First-principles data

Formula; Space group; System; measured; Method; Remark; Result
tetragonal tungstia; P-421m; -; WO3 (P21/c): volume = 13.24 Å³/atom (diffraction); SevenNet-0 (machine-learned potential); -; mean atomic volume 14 A^3/atom
orthorhombic Pb3WO5BrCl; Cmcm; ε_biax = -1% in the (010) plane; -; PBE; -; "hole effective mass (harmonic mean over directions) 0.861 m₀; E_strained − E_unstrained 1.034 meV per atom; mean in-plane stress (negative in compression) -0.865 GPa"
rhombohedral PdAu; R-3m; ε_biax = +2.4% in the (0001) plane; -; EAM (force field); -; mean atomic volume 16 A^3/atom
tetragonal SnPbSeTe; P4/mmm; [001] axis strained uniaxially by -3%; -; LDA; -; mean atomic volume 28 A^3/atom
hexagonal Co4AlGe; P-6m2; -; -; SevenNet-l3i5 (machine-learned potential); -; E_form -0.2 eV/atom
MgZnO2; Pmc21; -; -; r2SCAN; -; mean atomic volume 12 A^3/atom
tetragonal scandium orthoniobate; P-4m2; -; -; AM05; without LO-TO splitting; maximum zone-center phonon frequency (no LO-TO splitting) 653 cm-1
rhombohedral LiRh3Co2O8; R3m; -; -; PBE+U; -; magnetic moment 0.1 μ_B/atom